At the hybrid DFT (HSE06) level, rhombohedral MnTi(PO4)2 (space group R3, rhombohedral) shows a theoretical smallest direct band-gap energy Eg,dir of 2.27 eV.
In experiments on PbBiO2Cl (Cmcm), the optical gap is 2.45 eV (at an unstated temperature, by diffuse reflectance, on a powder). At the hybrid DFT (HSE06) level, orthorhombic PbBiO2Cl (space group Cmcm, orthorhombic) shows a theoretical smallest direct band-gap energy Eg,dir of 3.10 eV, a theoretical band-gap energy (incl. SOC) of 2.90 eV and a theoretical minimum vertical band gap in the presence of SOC of 2.92 eV.